1. ordered InP0.5As0.5 in P-4m2: PBE (remark: without LO-TO splitting) highest zone-center phonon 277 cm-1
2. Zr4W3N7 in C2/m: PET-MAD-S 1.6 (machine-learned potential) (remark: without LO-TO splitting) highest zone-center phonon 620 cm-1
3. B1 AlN: LAK (remark: without LO-TO splitting) highest zone-center phonon 480 cm-1 [experiment: AlN (F-43m): highest zone-centre phonon 646 cm⁻¹ (film, infrared spectroscopic ellipsometry)]
4. KCdSb in P4/nmm, -1.5% uniaxial strain along [110]: SevenNet-0+D3(BJ) (machine-learned potential) (remark: without LO-TO splitting) highest zone-center phonon 131 cm-1